Ag2Al2CuPt in C2, #5, on the lattice of Ir2PtCuAl2 by DFT (PBEsol) -> e-ph coupling constant 0.254, electron mean free path (EMFP) at 300 K 15.79 nm
C5Si4Zr in P3m1, #156, on the lattice of TiSi4C5 by hybrid DFT (HSE06) -> calculated direct band gap 1.715 eV
silica (SiO2) in C2, #5, -0.75% uniaxial strain along [100] by CHGNet 0.3.0 (machine-learned potential) -> volume 17.4 Å^3/atom; vs measured: unstrained SiO2 (P3121): volume = 12.56 Å³/atom (diffraction)
CuGaHg2S3Te in P1, #1 by DFT (PBEsol) -> volume 23.5 Å^3/atom
Al3Si2Ti3Zn in P-62m, #189, on the lattice of Sc3ZnAl3Si2 by PBEsol+SOC -> net spin moment 0.05 Bohr magnetons per atom
CdS2Sn in P4/mmm, #123 by DFT (PBEsol) (remark: without LO-TO splitting) -> ω_max(Γ) 199 cm-1
SrZrO3 in Pnma by SevenNet-0 (machine-learned potential) -> volume 14.3 Å^3/atom; vs measured: volume = 13.79 Å³/atom (diffraction)
Mo4Pt3Rh in Cmm2 by DFT (r2SCAN) -> volume 14.9 Å^3/atom
CCa2Ge2Os2 in C2/m, #12 by PET-OMAD-S (machine-learned potential) -> minimum optical phonon frequency ω_min at the Γ point (imaginary modes negative) 103.0 cm-1
Ag2BaS2Se2Sn in C2, #5 by hybrid DFT (HSE06) (remark: without LO-TO splitting) -> ω_max(Γ) 346 cm-1
Ba3SnO in Imma by DFT (PBEsol) (remark: without LO-TO splitting) -> ω_max(Γ) 287 cm-1
ZrTi2CdIn2 in I4/mmm by r2SCAN+SOC -> enthalpy of formation -0.23 eV/atom